DFT results

manganese sulfide (MnS) (Cmc2$_1$, #36); PET-OMat-S (machine-learned potential) (remark: doubtful); atomic volume 22.6 Å³ per atom [experiment: MnS (F-43m): volume = 21.95 Å³/atom (diffraction)]
Ge$_2$Si$_5$ (R3m, #160); DFT (PBE); formation energy per atom 0.02 eV per atom
L21 AuAgZn$_2$; DFT (PBEsol); bulk modulus B$_0$ 130 GPa
Y$_2$ScInN$_4$ (R3m, #160), -3% biaxial strain parallel to (0001); PET-OMat-S (machine-learned potential); atomic volume 12.9 Å³ per atom
YScAl$_2$O$_6$ (Imm2, #44); DFT-LDA (remark: doubtful: it includes the strain energy of another functional's geometry); formation energy per atom -3.64 eV per atom
SrCaRu$_2$O$_6$ (Imm2, #44), -1.5% [100] uniaxial strain; DFT (PBEsol); density of electronic states g(E) within roughly 0.2 eV on either side of the Fermi level 0.540 states/eV per atom; spin polarization near E$_F$ -23.87 %; largest single-site spin moment (m$_{max}$) 0.951 μ_B; strain energy per atom 1.649 meV/atom; uniaxial stress σ (positive in tension) -2.910 GPa
L12 Pt3In (Pm-3m); CHGNet 0.3.0 (machine-learned potential); atomic volume 16.6 Å³ per atom [experiment: volume = 15.86 Å³/atom (diffraction)]
TaVMoO8 (Cm), -2% uniaxial strain along [001]; r2SCAN+rVV10; hole effective mass (harmonic mean over directions) 2.222 m_0
AlBP2 (P-3m1); optB86b-vdW; atomic volume 13.9 Å³ per atom
zinc-blende gallium arsenide, shear strain of +4.5% between the [110] and [001] directions; PBE0@PBE; calculated direct gap E$_g$,dir 1.488 eV [experiment: unstrained GaAs (zincblende, F-43m): band gap = 1.43 eV]
zinc-blende gallium phosphide, pressurized to 4 GPa; DFT (PBEsol); calculated direct gap E$_g$,dir 1.993 eV [experiment: GaP (zincblende, F-43m) at ambient pressure: smallest direct gap = 2.78 eV (300 K, at zone centre)]
tantalum nitride (TaN) (P$\bar{6}$2m, #189), +0.75% biaxial strain parallel to (10$\bar{1}$0); PET-OMat-S (machine-learned potential); strain energy per atom 2.471 meV/atom; average in-plane stress (tensile positive) 4.491 GPa
PbSnF$_2$I$_2$ (P4mm, #99); DFT-LDA; lowest zone-centre optic mode frequency (negative when imaginary) -42.96 cm⁻¹
Be12Ni (I4/mmm); PW91; bulk modulus B$_0$ 139 GPa
aluminum tantalate (AlTaO$_4$) (C2/m, #12); DFT (PBE); atomic volume 12.1 Å³ per atom [experiment: volume = 11.73 Å³/atom (diffraction)]
tetragonal CsPb2Cl5 (I4/mcm), at 2 GPa; DFT (PBE); atomic volume 28.1 Å³ per atom [experiment: CsPb2Cl5 (I4/mcm) at ambient pressure: volume = 30.19 Å³/atom (223 K, diffraction)]
Ga$_4$P$_2$AsSb (R3m, #160); MACE-MPA-0 (machine-learned potential); bulk modulus B$_0$ 63 GPa
Ti2SiGe (C2/m), -1% biaxial strain in the (001) plane; DFT (PBEsol); density of electronic states g(E) within roughly 0.2 eV on either side of the Fermi level 0.588 states/eV per atom; strain energy per atom 2.815 meV/atom; average in-plane stress (tensile positive) -2.538 GPa
ScTiC2 (R-3m), -2% uniaxial strain along [0001]; RPBE; density of electronic states g(E) within roughly 0.2 eV on either side of the Fermi level 0.439 states/eV per atom; mean Fermi velocity ⟨v$_F$⟩ 5.691 10⁵ m/s
BiSbS$_3$, two-dimensional crystal; HSE06 hybrid DFT; ionization potential 6.23 eV
Sn$_2$CO$_6$ (C2, #5); DFT (PBEsol) (remark: without LO-TO splitting); ω$_{max}$(Γ) 1025 cm⁻¹
cristobalite-like boron phosphate, +0.75% biaxial strain parallel to (001); r2SCAN meta-GGA; atomic volume 10.6 Å³ per atom [experiment: unstrained BPO4 (I-4): volume = 10.38 Å³/atom (diffraction)]
InAuS$_3$ (C2/c, #15), +1.2% biaxial strain parallel to (100); DFT (PBE); hole effective mass (harmonic mean over directions) 1.632 m_0; strain energy per atom 1.020 meV/atom; average in-plane stress (tensile positive) 0.582 GPa
MgZn$_3$O$_4$ (P3m1, #156), -2.4% biaxial strain parallel to (0001); DFT (PBEsol); atomic volume 11.6 Å³ per atom